{"compound": "α-quartz SiO₂", "method": "BKS (force field)", "volume per atom [Å3/atom]": 12.7, "measured": "volume = 12.58 Å³/atom (diffraction)"}
{"compound": "MnPdF4", "space_group": "Cmmm", "method": "MACE-MPA-0 (machine-learned potential)", "volume per atom [Å3/atom]": 14.4}
{"compound": "Cu₅Pt", "space_group": "Cmmm, No. 65", "system": "-2% uniaxial strain along [001]", "method": "PET-OMAD-S (machine-learned potential)", "volume per atom [Å3/atom]": 12.0}
{"compound": "GaAlN2", "space_group": "P3m1", "method": "DFT-PBE", "volume per atom [Å3/atom]": 11.2}
{"compound": "ordered Ga₀.₅Al₀.₅P", "space_group": "R3m, No. 160", "method": "PET-OMat-S (machine-learned potential)", "volume per atom [Å3/atom]": 20.9}
{"compound": "ordered Mg₀.₂₅Cd₀.₅Zn₀.₂₅Te", "space_group": "Pm, No. 6", "system": "at 4.5 GPa", "method": "DFT-PBEsol", "volume per atom [Å3/atom]": 29.6}
{"compound": "calcite-type InBO₃", "method": "PET-MAD-S 1.6 (machine-learned potential)", "volume per atom [Å3/atom]": 10.5, "measured": "volume = 10.36 Å³/atom (296 K, diffraction)"}
{"compound": "Ir₃Nb", "space_group": "Pm-3m, No. 221", "method": "r2SCAN+rVV10", "volume per atom [Å3/atom]": 14.9, "measured": "volume = 14.72 Å³/atom (diffraction)"}
{"compound": "MoTiN₂", "space_group": "R-3m, No. 166", "system": "at 6 GPa", "method": "DFT-PBE", "volume per atom [Å3/atom]": 9.7}
{"compound": "W2Ta2Ge3Si5", "space_group": "Pm", "method": "DFT-PBEsol", "volume per atom [Å3/atom]": 14.5}
{"compound": "MoSSe", "space_group": "P-6m2", "system": "P-6m2 order with 30% unlike pairs", "method": "PBE+D3(BJ)", "volume per atom [Å3/atom]": 18.4}
{"compound": "LiPSe₂", "space_group": "P4/mmm, No. 123", "method": "DFT-PBE", "volume per atom [Å3/atom]": 18.3}